Computed values

tetragonal BiGa2Rh4SbV4 (space group I-4) / DFT-PBEsol (remark: without LO-TO splitting) / top zone-centre optical mode 277 1/cm
BaSe (space group R3m) / DFT (r2SCAN) (remark: without LO-TO splitting) / top zone-centre optical mode 146 1/cm [lab value: BaSe (Fm-3m): highest zone-centre phonon 100 cm⁻¹ (infrared reflection TO mode)]